Q: What does r2SCAN meta-GGA give for a (100) slab of scandium gallium nitride Sc3Ga2N5 [No. 12] (thickness t = 4.5 Å)?
A: The work function is 3.6 eV.

Task: estimate the DFT (PBEsol) result for a (11-20) slab of Co-Fe compound CoFe [No. 187] (thickness t = 4.9 Å) (remark: doubtful).
Answer: work function 3.8 eV

Task: estimate the DFT-LDA result for a (110) slab of Pd (palladium) (thickness t = 9.6 Å).
Answer: work function 5.2 eV
Measurements on it find a work function of 5.2 eV ((110) face).

Q: What does DFT-LDA give for an isolated sheet of RuOCl2 [No. 71] (2 ML)?
A: The work function is 5.9 eV.

Q: What does DFT (PBEsol) give for a (11-20) slab of Ni-Fe compound NiFe [No. 166] (thickness t = 6.2 Å)?
A: The work function is 4.4 eV.

Q: What does DFT (PBEsol) give for a (11-20) slab of sudburyite (palladium antimonide) (thickness t = 8.2 Å)?
A: The work function is 4.8 eV.

Task: estimate the r2SCAN meta-GGA result for a (001) slab of Ni-Sn compound Ni3Sn2 [No. 62] (thickness t = 8.2 Å).
Answer: work function 4.7 eV

Q: What does DFT (PBEsol) give for a (001) slab of lacunar spinel V4GaS8 [No. 216] (thickness t = 9.6 Å)?
A: The work function is 5.2 eV.

Q: What does DFT (PBE) give for Ge incorporated on the Sb sublattice (GeSb) (site 1 of 2) in a sheet of Bi2Sb2S3Te3 (1 in every 4 substituted)?
A: The work function is 5.3 eV.

Task: estimate the vdW-DF-cx result for a (110) slab of rock-salt yttrium bismuthide [No. 225] (thickness t = 11.0 Å).
Answer: work function 3.6 eV

Q: What does RPBE give for a (100) slab of Pt2GeSi [No. 51] (thickness t = 7.5 Å)?
A: The work function is 4.7 eV.

Task: estimate the rVV10 result for a (110) slab of ScS (scandium monosulfide) (ca. 9 Å thick, outermost scandium exchanged for indium).
Answer: work function 3.8 eV

Task: estimate the r2SCAN meta-GGA result for an isolated sheet of TiSSe.
Answer: work function 5.5 eV

Q: What does DFT (PBE) give for a (001) slab of tungsten molybdenum silicide WMo2Si6 [No. 21] (thickness t = 19.7 Å)?
A: The work function is 4.3 eV.

Q: What does WC give for a (11-20) slab of titanium tantalum carbide TiTaC2 [No. 166] (thickness t = 6.2 Å)?
A: The work function is 3.9 eV.

Q: What does DFT (PBE) give for a (110) slab of Ag-Cu-Zn compound AgCuZn2 [No. 123] (thickness t = 8.5 Å)?
A: The work function is 4.6 eV.

Q: What does DFT (PBE) give for a (100) slab of platinum nickel silicide PtNiSi2 [No. 31] (thickness t = 5.3 Å)?
A: The work function is 4.7 eV.

Q: What does r2SCAN meta-GGA give for an isolated sheet of V2F3Br3 (remark: doubtful)?
A: The work function is 6.1 eV.

Task: estimate the DFT-LDA result for the (11-20) surface of SrGe2 [P-3m1] (8.2 Å film).
Answer: work function 3.7 eV

Task: estimate the DFT (PBEsol) result for a (11-20) slab of La-Y compound LaY [No. 187] (thickness t = 10.9 Å).
Answer: work function 2.9 eV

Q: What does DFT (PBE) give for a (111) slab of Cu (copper) (thickness t = 16.8 Å)?
A: The work function is 4.7 eV.
When it is measured, the work function is 4.9 eV (fcc, (111) face, STM local work function spectroscopy).

Task: estimate the DFT (PBEsol) result for the (100) surface of TiNiGeSi [Pmn21] (3.8 Å film).
Answer: work function 4.6 eV

Q: What does DFT-LDA give for the (11-20) surface of Si2CGe [P3m1] (5.2 Å film)?
A: The work function is 5.1 eV.

Q: What does r2SCAN meta-GGA give for the (110) surface of NbW2CrP2 [P4mm] (9.0 Å film) (remark: doubtful)?
A: The work function is 4.7 eV.

Task: estimate the PW91 result for a (11-20) slab of SrSi2 (strontium disilicide) [No. 166] (thickness t = 3.9 Å).
Answer: work function 2.6 eV

Q: What does DFT (PBEsol) give for I incorporated on the Te sublattice (ITe) (3-fold site) in a sheet of GeIn2Te4 (1 in every 16 substituted) (remark: doubtful)?
A: The work function is 5.0 eV.

Q: What does DFT (PBEsol) give for the (100) surface of marcasite-type RuP2 [Pnnm] (5.1 Å film)?
A: The work function is 4.9 eV.

Task: estimate the RPBE result for a (11-20) slab of tungsten titanium carbide WTiC2 [No. 166] (thickness t = 9.1 Å).
Answer: work function 4.1 eV

Q: What does DFT (PBEsol) give for a (010) slab of Mo-Mn compound MoMn [No. 65] (thickness t = 10.6 Å) (remark: doubtful)?
A: The work function is 4.7 eV.

Q: What does DFT (PBE) give for a (11-20) slab of CoNiGeSi3 (ca. 8 Å thick, outermost cobalt exchanged for palladium)?
A: The work function is 4.6 eV.

Task: estimate the DFT (PBEsol) result for a (001) slab of TiN (titanium nitride) (thickness t = 10.5 Å).
Answer: work function 3.0 eV
Experiment gives TiN (Fm-3m) a work function of 3.74 eV.

Task: estimate the DFT-LDA result for a (001) slab of molybdenum chromium silicide MoCrSi2 [No. 4] (thickness t = 14.1 Å).
Answer: work function 4.1 eV